First-principles data

## Pt$_4$WTi$_5$ (space group P4/mmm)
MACE-MPA-0 (machine-learned potential) results
Hill shear modulus: 50.18 GPa
aggregate Young's modulus Y (VRH): 137.7 GPa
elastic stiffness constant C$_{11}$: 224.8 GPa
elastic stiffness constant C$_{12}$: 182.9 GPa
elastic stiffness constant C$_{13}$: 138.8 GPa
elastic stiffness constant C$_{33}$: 249.0 GPa

## HfAu$_2$Se$_3$ (space group C2/m)
DFT (PBEsol) results
formation enthalpy: -0.57 eV atom⁻¹

## CuBa$_2$Br$_6$ (space group I4/mmm)
PBEsol+DMFT results
theoretical E$_{gap}$: 0.00 eV

## magnesium metatitanate (MgTiO$_3$) (space group Cmcm), lattice fixed to that of MgSiO$_3$
DFT (PBEsol) results
bulk modulus B$_0$: 352 GPa
experiment: MgTiO3 (R-3): bulk modulus 161 GPa (single crystal, high-pressure single-crystal X-ray diffraction)

## MgSc2ZrO6 (space group R3)
DFT (PBEsol) results
Hill shear modulus: 78.15 GPa
aggregate Young's modulus Y (VRH): 203.2 GPa
elastic stiffness constant C$_{11}$: 301.0 GPa
elastic stiffness constant C$_{12}$: 146.5 GPa
elastic stiffness constant C$_{13}$: 103.4 GPa

## GaAl$_3$Ge$_4$Se$_4$ (space group Pm)
r²SCAN+D3(BJ) results
volume: 24.1 A^3/atom

## GeSiO4 (space group C2221), +1.5% biaxial strain in the (010) plane, other dimensions held
DFT (PBEsol) results
remark: without LO-TO splitting
ω$_{max}$(Γ): 1100 cm⁻¹

## Rb2NaTa3O9 (space group P-3m1)
DFT (PBEsol) results
remark: without LO-TO splitting
ω$_{max}$(Γ): 887 cm⁻¹